With DFT (PBEsol), we obtain for K3NaAu2Sb2 (Pm) a harmonic mean of the directional hole effective masses of 0.881 m₀, a polycrystalline shear modulus in the Voigt-Reuss-Hill approximation of 9.39 GPa, an isotropic Young's modulus in the Voigt–Reuss–Hill (VRH) scheme of 24.51 GPa, a Hill-averaged Poisson ratio of 0.305 and an isotropic aggregate V_P of 2.532 km s⁻¹.

With DFT (r2SCAN), we obtain for pre-perovskite PbTiO3 (I4/m, no. 87) (P = 5 GPa) an a of 12.07 Å, a c lattice constant of 3.780 Å, a mass per unit volume of 7.308 g/cc, an avg. NN distance r_NN of 1.910 Å, a minimum first-shell coordination distance d_min of O of 1.770 Å and a maximum first-shell O–neighbour separation r_max of 1.947 Å. In experiments on PbTiO3 (I4/m) at ambient pressure, a = 12.385, c = 3.82 Å (293 K, synchrotron powder diffraction). In experiments on PbTiO3 (tetragonal perovskite, P4mm) at ambient pressure, the density is 7.97 g/cm³.

With PBEsol+DMFT, we obtain for cubic Ru6CoCu (Pm-3, no. 200) a max. long-lived d moment (PM state) of 0.709 μB, a max. instantaneous d moment of 1.645 μB and a quasiparticle mass renormalisation of 1.552.

With hybrid DFT (HSE06), we obtain for tetragonal MgTaRh2 (P4/mmm, no. 123) (remark: doubtful: it relaxed to a cell whose proportions differ from the given one's by over 8%) a lowest q = 0 optical phonon frequency ν_opt (minus sign if imaginary) of 115.3 cm-1.

With BEEF-vdW, we obtain for monoclinic Ni2AgCu2Al5 (C2/m, no. 12) (remark: doubtful: it includes the strain energy of another functional's geometry) an E_form of -0.3 eV/atom.

Calculations on rhombohedral Mg7S5Se2 (R-3m, no. 166) (biaxially strained by -0.8% in the (0001) plane) with DFT (PBEsol) yield an effective mass of electrons of 0.32 m₀.

Calculations on triclinic C6H28N6S6Si2 (P-1, no. 2) with MACE-MPA-0 (machine-learned potential) (remark: without LO-TO splitting) yield a top zone-centre optical mode of 3252 cm-1.

Calculations on tetragonal Al2Ir (I4_1/amd, no. 141) with DFT (PBEsol) yield a density of states within about 0.2 eV of the Fermi energy of 0.393 states/eV per atom.

With DFT (r2SCAN), we obtain for cubic SrCdYTaO6 (F-43m, no. 216) (in the SrMgYTaO6 lattice) (remark: doubtful: two programs disagree under PBEsol) an effective mass of electrons of 0.71 m₀.

Calculations on tetragonal Pt5SnSb (P4/mmm, no. 123) (P = 12 GPa) with DFT (PBEsol) yield a density of states within about 0.2 eV of the Fermi energy of 0.402 states/eV per atom.

Calculations on tetragonal CaMgSn2Al (I-4m2, no. 119) (in the CaMgGa2Al lattice) with optPBE-vdW yield a density of states within about 0.2 eV of the Fermi energy of 0.385 states/eV per atom.

Calculations on MgVH6 (R-3m) with RPA@PBEsol (remark: doubtful: it includes the strain energy of another functional's geometry) yield an E_form of 0.4 eV/atom.

Calculations on tetragonal Co4CuSn5 (P4/mmm, no. 123) with hybrid DFT (HSE06) yield a net magnetization of 0.4 Bohr magnetons per atom.

With rSCAN, we obtain for tetragonal YRu4Si6 (I-42m, no. 121) (uniaxial [110] strain of -4.5%, laterally clamped) a density of states within about 0.4 eV of the Fermi energy of 0.320 states/eV per atom.

With PET-OMAD-S (machine-learned potential), we obtain for Cd3Mg3S2Se4 (P3m1) (-1% uniaxial strain along [11-20]) an energy relative to the unstrained structure of 0.331 meV atom⁻¹ and a longitudinal stress in uniaxial tension (+) or compression (−) of -0.406 GPa.

With DFT (r2SCAN), we obtain for rhombohedral H4SnNCl3 (R3, no. 146) (in the H4SnNBr3 lattice) a calculated band gap E_g of 3.4 eV.

Calculations on NiAgPd2Sn2 (P3m1) with hybrid DFT (HSE06) yield a calculated band gap E_g of 0.0 eV.

With DFT (r2SCAN), we obtain for FeO (P63mc) (on the lattice of CoO) a net magnetization of 2.0 Bohr magnetons per atom.

Calculations on orthorhombic MgZn5O6 (C222, no. 21) (biaxially strained by +0.8% in the (010) plane) with HSE06+D3(BJ) yield a calculated band gap E_g of 2.8 eV.

With DFT (PBEsol), we obtain for cubic MnBiO3 (Pm-3m, no. 221) a volume of 11 Å^3/atom.

Calculations on LiCa2AgCl6 (R3) with DFT (r2SCAN) yield a calculated band gap E_g of 4.3 eV.

Calculations on NaBrF2 (R-3m) (-3.6% biaxial strain in the (0001) plane) with PET-OMat-S (machine-learned potential) yield a volume of 18 Å^3/atom.

Calculations on TiO2-II with MACE-MPA-0 (machine-learned potential) yield a volume of 11 Å^3/atom. When TiO2 (P42/mnm) is measured, the volume is 10.38 Å³/atom (diffraction).

With TM, we obtain for hexagonal ZrSeTe (P6_3mc, no. 186) a reflectance at 589 nm of 32.17 %, an index of refraction at 589 nm of 2.123, an extinction coefficient at 589 nm of 1.663, an index of refraction at 193 nm of 1.758 and an extinction coefficient at 193 nm of 1.410.

Calculations on trigonal ordered AgCl0.5I0.5 (P3m1, no. 156) with DFT (PBEsol) yield a volume of 29 Å^3/atom.

Calculations on cubic CoPt7 (Fm-3m, no. 225) (biaxially strained by +1% in the (001) plane) with PBEsol+DMFT yield a max. long-lived d moment (PM state) of 1.892 μB and a max. instantaneous d moment of 2.010 μB.

Calculations on Ni9ZnSn2 (P4/mmm) with DFT (PBEsol) yield a transverse wave speed c_T in a polycrystalline solid of 2.908 km s⁻¹ and a Debye temperature derived from elastic moduli of 424.0 K.

Calculations on cubic Rb2CsYF6 (Fm-3m, no. 225) with DFT (PBEsol) yield a reflectance at 589 nm of 3.857 %, an index of refraction at 589 nm of 1.489, an extinction coefficient at 589 nm of 0.000, an index of refraction at 193 nm of 1.679 and an extinction coefficient at 193 nm of 0.089.

Calculations on rhombohedral Li2CaAg2Bi2 (R-3m, no. 166) with PET-OMAD-S (machine-learned potential) yield an elastic constant C44 of 13.96 GPa, a Hill-averaged Poisson ratio of 0.292, an isotropic aggregate V_P of 3.024 km s⁻¹, a transverse wave speed c_T in a polycrystalline solid of 1.640 km s⁻¹ and a Debye temperature derived from elastic moduli of 193.2 K.

Calculations on rhombohedral ScInS2 (R3m, no. 160) with vdW-DF2 yield a volume of 25 Å^3/atom.

Calculations on TaMo15 (Pm-3m) with vdW-DF3-opt2 yield a volume of 16 Å^3/atom.

Calculations on monoclinic Rb2HfCl4Br2 (C2/m, no. 12) with hybrid DFT (HSE06) yield a mass per unit volume of 3.689 g/cc, an avg. NN distance r_NN of 2.742 Å, an a of 12.97 Å, a lattice parameter b of 7.412 Å, a c lattice constant of 7.437 Å and an interaxial angle β in the conventional cell of 124.9 deg.